First-principles data

* In2AlSb3 (I-4m2): PBE density 5.022 g/cm³, mean distance to the nearest neighbour 2.792 Å, lattice constant a 4.595 Å, lattice constant c 19.48 Å, mean distance from the Sb site to its 4 nearest neighbours 2.814 Å
* CdSiN2 (R3m): PBE density 5.586 g/cm³, mean distance to the nearest neighbour 1.845 Å, lattice constant a 3.167 Å, lattice constant c 17.30 Å, mean distance from the Cd site to its 4 nearest neighbours 2.208 Å
* Sn2SeCTe5 (P3m1): rev-vdW-DF2 density 6.415 g/cm³, mean distance to the nearest neighbour 2.855 Å, lattice constant a 4.116 Å, lattice constant c 17.05 Å
* SiSn (P-3m1): PBE density 4.425 g/cm³, mean distance to the nearest neighbour 2.567 Å, lattice constant a 4.208 Å, lattice constant c 7.184 Å, mean distance from the Sn site to its 4 nearest neighbours 2.724 Å
* B2 RuAl (Pm-3m): PBEsol density 8.038 g/cm³, mean distance to the nearest neighbour 2.580 Å, lattice constant a 2.980 Å, mean distance from the Ru site to its 8 nearest neighbours 2.580 Å; vs experiment: density = 7.95 g/cm³ (B2), a = 2.992 Å (diffraction)
* CsCl-type AuY: PBE density 10.13 g/cm³, mean distance to the nearest neighbour 3.122 Å, lattice constant a 3.605 Å, mean distance from the Au site to its 8 nearest neighbours 3.122 Å; vs experiment: a = 3.559 Å (diffraction)
* Zr3GeO8 (R-3m): PBEsol density 6.292 g/cm³, mean distance to the nearest neighbour 2.120 Å, lattice constant a 3.548 Å, lattice constant c 34.44 Å, mean distance from the Ge site to its 8 nearest neighbours 2.096 Å
* HfNb2N3 (Immm): PBEsol density 10.38 g/cm³, mean distance to the nearest neighbour 2.180 Å, lattice constant a 3.109 Å, lattice constant b 4.389 Å, lattice constant c 9.530 Å, mean distance from the Nb site to its 6 nearest neighbours 2.236 Å
* In2GaB3N6 (Cm): PBEsol density 6.053 g/cm³, mean distance to the nearest neighbour 1.722 Å, lattice constant a 11.10 Å, lattice constant b 2.923 Å, lattice constant c 7.274 Å, β of the conventional cell 104.9 °
* rock-salt NaCl (Fm-3m): PBEsol density 2.208 g/cm³, mean distance to the nearest neighbour 2.801 Å, lattice constant a 5.602 Å, mean distance from the Cl site to its 6 nearest neighbours 2.801 Å; vs experiment: density = 2.16 g/cm³ (halite, 298 K), a = 5.631 Å (powder X-ray diffraction)
* Pb2TiZrO6 (P4/mmm): r2SCAN density 8.109 g/cm³, mean distance to the nearest neighbour 2.159 Å, lattice constant a 5.710 Å, lattice constant c 4.079 Å, mean distance from the Ti site to its 6 nearest neighbours 1.981 Å
* alpha-Sr2CrO4 (I4/mmm): PBE density 5.252 g/cm³, mean distance to the nearest neighbour 2.102 Å, lattice constant a 3.806 Å, lattice constant c 12.71 Å, mean distance from the Cr site to its 6 nearest neighbours 1.933 Å; vs experiment: a = 3.819, c = 12.505 Å (powder XRD)